With r2SCAN, we obtain for Nb2MoCu (space group P4/mmm) an atomic volume of 15.9 Å³/atom. With r2SCAN, we obtain for Zr4IrCu (space group P4/mmm, No. 123) a formation energy of -0.39 eV per atom. Measurements on SnO2 (P42/mnm) find a volume of 11.92 Å³/atom (diffraction). With PET-MAD-S 1.6 (machine-learned potential), we obtain for tin dioxide (space group P42/nmc, No. 137) an atomic volume of 11.4 Å³/atom. Calculations on Au2MnRhS4 (space group P2, No. 3) (superlattice with 1/1 periodicity) with HISS (remark: doubtful: the cell isn't fully relaxed) yield an electronic DOS in a window of about ±0.4 eV centered on the Fermi energy of 0.144 states/eV per atom, a near-EF spin polarization of 99.81 % and a largest local magnetic moment (spin contribution) of 3.994 Bohr magnetons.